DFT results

formula  symmetry  case  functional  remark  result  experiment
Ca4OSe3  Pm-3m  -  PET-OMAD-S (machine-learned potential)  -  bulk modulus 56 GPa  -
Be  P63/mmc  -  DFT-r2SCAN  -  density of states within about 0.2 eV of the Fermi level 0.056 states/eV per atom; Drude plasma energy (mean over directions) 5.879 eV; Drude plasma energy (in the basal plane) 6.315 eV; Drude plasma energy (along c) 4.891 eV; resistivity times mean free path, ρλ (mean over directions) 19.26 10⁻¹⁶ Ω m²; resistivity times mean free path, ρλ (in the basal plane) 17.11 10⁻¹⁶ Ω m²  -
Zn3S2Se  I-4m2  -  PBE0@PBE  -  calculated smallest direct gap 3.662 eV  -
tantalum molybdenum nitride TaMo3N4  P-6m2  -  DFT-PBEsol  -  resistivity at 300 K 32.8 μΩ cm  -
intermetallic TaAlRu2  P4/mmm  -  MACE-MPA-0 (machine-learned potential)  -  shear modulus (Hill average) 132.0 GPa; Young's modulus (Hill average) 340.3 GPa; elastic constant C11 449.0 GPa; elastic constant C12 174.1 GPa; elastic constant C13 168.6 GPa; elastic constant C33 495.9 GPa  -
B4PN3  Cm  -  GFN1-xTB (tight binding)  -  volume 7.4 Å³ per atom  -
magnesium mercury sulfide MgHgS2  P-4m2  under uniaxial strain of -3% in the [001] direction  GW (G0W0@PBE)  -  calculated smallest direct gap 1.988 eV  -
Ti  P6/mmm  +0.75% shear strain between [11-20] and [0001]  DFT-r2SCAN  -  density of states within about 0.2 eV of the Fermi level 0.808 states/eV per atom; mean Fermi velocity 2.160 10⁵ m/s; Drude plasma energy (mean over directions) 2.702 eV; resistivity times mean free path, ρλ (mean over directions) 19.87 10⁻¹⁶ Ω m²; energy relative to the unstrained cell 0.196 meV/atom; shear stress 0.485 GPa  unstrained Ti (P63/mmc): plasma energy = 2.52 eV (Drude fit by eye to infrared optical constants)
CsCl-type BeNi  -  -  DFT-PBEsol  -  elastic constant C44 149.1 GPa; Poisson's ratio (Hill average) 0.283; longitudinal speed of sound in a polycrystal 7.117 km/s; transverse speed of sound in a polycrystal 3.913 km/s; elastic Debye temperature 633.3 K  -
zirconium molybdenum carbide ZrMoC  I4_1md  -  DFT-r2SCAN  -  volume 14.8 Å³ per atom  -
AuCu3-type LaPd3  -  -  DFT-PBE  -  energy of formation -0.76 eV per atom  -
scandium indium nitride ScInN2  R-3m  -  PET-OMat-S (machine-learned potential)  -  energy of formation -0.82 eV per atom  -
cristobalite-type BPO4  I-4  -  DFT-PBEsol  -  bulk modulus 57 GPa  bulk modulus = 56 GPa (powder, high-pressure X-ray diffraction)
layered alpha-AlLiO2  -  at 4.5 GPa  rigid-ion Morse (force field)  -  volume 7.8 Å³ per atom  AlLiO2 (P41212) at ambient pressure: volume = 10.43 Å³/atom (345 K, diffraction)
zinc-blende BP  F-43m  at 10 GPa  PBE+D3  -  mean electron mass 0.31 electron masses  BP (zincblende, F-43m) at ambient pressure: electron mass = 0.67 m_e (300 K)
tantalum titanium niobium nitride TaTiNbN3  I4mm  -  MACE-MPA-0 (machine-learned potential)  -  elastic constant C44 63.99 GPa; Poisson's ratio (Hill average) 0.344; longitudinal speed of sound in a polycrystal 6.583 km/s; transverse speed of sound in a polycrystal 3.209 km/s; elastic Debye temperature 490.8 K  TaTiNbN3 (alloy, Fm-3m): Debye temperature = 673 K (calorimetric, T^3 term of low-temperature heat capacity)
hafnium zirconium nitride HfZr2N3  I4/mmm  -  PW91  -  density of states within about 0.2 eV of the Fermi level 0.312 states/eV per atom  -
YMgGe  P63/mmc  -  PET-OMat-S (machine-learned potential)  -  shear modulus (Hill average) 42.29 GPa; Young's modulus (Hill average) 103.5 GPa; Poisson's ratio (Hill average) 0.223; longitudinal speed of sound in a polycrystal 5.016 km/s; transverse speed of sound in a polycrystal 2.995 km/s; elastic Debye temperature 353.2 K  -
SrGaSnH  P3m1  -  DFT-PBEsol  -  density 5.404 g/cm³; lattice constant a 4.424 Å; lattice constant c 5.022 Å; mean distance from the Sn site to its 3 nearest neighbours 2.660 Å  a = 4.483, c = 5.191 Å (diffraction)
intermetallic BaLi  Pm-3m  -  BLYP  -  density of states within about 0.2 eV of the Fermi level 1.180 states/eV per atom; mean Fermi velocity 4.503 10⁵ m/s; Drude plasma energy (mean over directions) 4.158 eV; resistivity times mean free path, ρλ (mean over directions) 13.43 10⁻¹⁶ Ω m²  -
GeNi2Si  Pmm2  -  MACE-MPA-0 (machine-learned potential)  doubtful  volume 12.4 Å³ per atom  -
smithsonite (CO3Zn)  R-3c  at 5 GPa  DFT-PBEsol  -  elastic constant C33 178.3 GPa; elastic constant C44 51.81 GPa; Poisson's ratio (Hill average) 0.325; longitudinal speed of sound in a polycrystal 7.185 km/s; transverse speed of sound in a polycrystal 3.663 km/s; elastic Debye temperature 587.5 K  -
fcc Cu  -  -  DFT-PBE  -  density of states within about 0.2 eV of the Fermi level 0.293 states/eV per atom; mean Fermi velocity 11.27 10⁵ m/s; Drude plasma energy (mean over directions) 9.109 eV; resistivity times mean free path, ρλ (mean over directions) 6.725 10⁻¹⁶ Ω m²  plasma energy = 9.3 eV (optical constants)
AsPTa2  Pc  -  PET-OMAD-S (machine-learned potential)  -  transverse speed of sound in a polycrystal 2.890 km/s; elastic Debye temperature 378.3 K  -
antifluorite Rb2Se  Fm-3m  -  PET-OMAD-S (machine-learned potential)  -  bulk modulus 14 GPa  -
potassium telluride K2Te  Fm-3m  -  rSCAN  -  energy of formation -1.19 eV per atom  -
lead mercury telluride Pb2HgTe3  P-3m1  -  DFT-PBEsol  -  volume 31.2 Å³ per atom  -
L21 MgNi2Sb  -  -  WC  -  volume 14.4 Å³ per atom  volume = 13.84 Å³/atom (diffraction)
antifluorite Be2C  -  +1.6% [111] uniaxial strain, lateral dimensions fixed  GW (G0W0@PBE)  -  calculated smallest direct gap 4.983 eV  -
CsCl-type AlRu  -  -  MACE-MPA-0 (machine-learned potential)  -  volume 13.6 Å³ per atom  volume = 13.39 Å³/atom (diffraction)
TiSi2C3  I-4m2  -0.5% biaxial strain in the (001) plane  DFT-PBEsol  -  lowest optical phonon at the zone centre (negative if imaginary) 206.6 cm⁻¹; mean lattice thermal conductivity at 300 K 99.95 W/(m K); lattice thermal conductivity across the c axis at 300 K 125.2 W/(m K); mean lattice thermal conductivity at 300 K with a single isotope of each element 110.0 W/(m K)  -
rock-salt AsY  Fm-3m  -  BLYP  without LO-TO splitting  top optical phonon 156 cm⁻¹  -